1. scheelite ZrGeO$_4$: r2SCANh volume 10.4 Å³ per atom; vs experiment: volume 10.41 Å³/atom (diffraction)